Simulation summary

Formula, Symmetry, System, Theory, Bulk modulus K [GPa], lab value
half-Heusler PtHfGe, -, -, LDA, 174, -
SnTi3, Pm-3m, -, r²SCAN, 123, -
InGaAl2O6, Cm, -, MACE-MPA-0 (machine-learned potential), 141, -
InGaO3, P63/mmc, -, GGA-PBE, 167, -
HgCd2Te3, I-4m2, -, Stillinger-Weber (force field), 43, -
BiLiMg, F-43m, -, GGA-PBEsol, 37, -
zinc-blende SiGe, F-43m, -, LDA, 86, -
WTiO4, Cmmm, -, GGA-PBEsol, 256, -
Ta6ZrC7, Immm, -, PET-OMAD-S (machine-learned potential), 293, -
niobium phosphide, I41md, -, r²SCAN, 194, bulk modulus = 207 GPa (synchrotron XRD in a diamond anvil cell)
rock-salt lead telluride, -, -, GGA-PBEsol, 45, "bulk modulus = 41 GPa (cubic, polycrystal, 293 K)"
Ni3CoFe4, I4/mmm, -, MEAM (force field), 192, -
Sn2Pt, P-3m1, -, PBE+D3(BJ), 69, -
zinc-blende AlP, F-43m, on the lattice of GaP, PET-OMat-S+D3(BJ) (machine-learned potential), 89, unstrained AlP (F-43m): bulk modulus = 95 GPa
AlGaPt, R-3m, -, PET-OMat-S (machine-learned potential), 110, -
Cd5SeTe4, R3m, -, MACE-MPA-0 (machine-learned potential), 34, -
Zn5S3Te2, R3m, -, Stillinger-Weber (force field), 104, -
CoCr2AuO4, C2/m, -, MACE-MPA-0 (machine-learned potential), 139, -
Co4MoTi, P-6m2, -, EAM (force field), 163, -
Zn3Zr, Pm-3m, lattice parameters set to ZrHg3 values, GGA-PBEsol, 24, -
Pb2Ge5C, P3m1, -, MACE-MPA-0 (machine-learned potential), 53, -
wurtzite CdTe, P63mc, -, PBE+D3, 38, CdTe (F-43m): bulk modulus = 42.9 GPa
GaAlN2, R-3m, -, PET-OMat-S (machine-learned potential), 214, -
RbCsCl2, P-3m1, -, GGA-PBEsol, 15, -